Ba2HfS4 (I4/mmm), -2.25% biaxial strain in the (001) plane, other dimensions held
functional: r2SCAN
calculated smallest direct gap: 1.209 eV

NaAuICl (R3m)
functional: DD-RSH-CAM
calculated smallest direct gap: 5.269 eV

As4BaMg2Sr3 (Cm, no. 8)
functional: DD-r2SCANH
calculated smallest direct gap: 2.053 eV

FeAs2 (Pnnm)
functional: HSEsol
remark: doubtful: the k-points may have missed a band edge, or a crossing of bands
calculated smallest direct gap: 1.696 eV

defect chalcopyrite Ga2HgS4
functional: B1WC
calculated smallest direct gap: 2.594 eV
lab value: smallest direct gap = 2.84 eV (thiogallate, 300 K, optical)

Ga2In2S3Se (Cm, no. 8)
functional: HSE06
calculated smallest direct gap: 1.849 eV

KS2Sb (C2/c, no. 15)
functional: AM05
calculated smallest direct gap: 1.671 eV
lab value: band gap = 1.67 eV (polycrystal, 300 K, database entry flagged as not calculated)

Al3GaN2P2 (P3m1, no. 156), +4.5% biaxial strain parallel to (0001), zero out-of-plane strain
functional: HSE12s
calculated smallest direct gap: 0.280 eV

Ag2CdHfS2Te2 (Fmm2)
functional: PBEsol
calculated smallest direct gap: 0.843 eV

O3Sn2 (R-3, no. 148)
functional: ωB97X
calculated smallest direct gap: 7.803 eV

AlRbSi (P6_3/mmc, no. 194)
functional: M05-2X
calculated smallest direct gap: 2.713 eV

Ge3O8Pb (Cmmm, no. 65)
functional: r2SCAN+rVV10
calculated smallest direct gap: 0.910 eV